Simulation summary

r2SCAN+D3(BJ) predicts that LaAuSe₂ in C2/m, No. 12 has a volume per atom of 29.5 A^3/atom.
r2SCAN meta-GGA gives NaGaO2 in I-42d (-2% biaxial strain in the (100) plane) a volume per atom of 12.5 A^3/atom. In experiments on unstrained NaGaO2 (Pna21), the volume is 13.12 Å³/atom (diffraction).
B3LYP+SOC gives Cd₂Sn₂AsP₂Sb in C2, No. 5 a volume per atom of 29.7 A^3/atom.
rev-vdW-DF2 predicts that Sr2Ir2InSi in P4mm has a volume per atom of 24.1 A^3/atom.
r2SCAN meta-GGA gives Ta2Mo3 in I4/mmm a volume per atom of 16.4 A^3/atom.
r2SCAN+rVV10+SOC gives FeNi2Te4 in C2/m a volume per atom of 19.7 A^3/atom.
HSE06 hybrid DFT predicts that Sr₂NiCuAs₂ in P-6m2, No. 187 has a volume per atom of 22.0 A^3/atom.
GFN1-xTB (tight binding) predicts that V₃C₂N in Immm, No. 71 ((001) plane strained biaxially by +1%) has a volume per atom of 8.8 A^3/atom.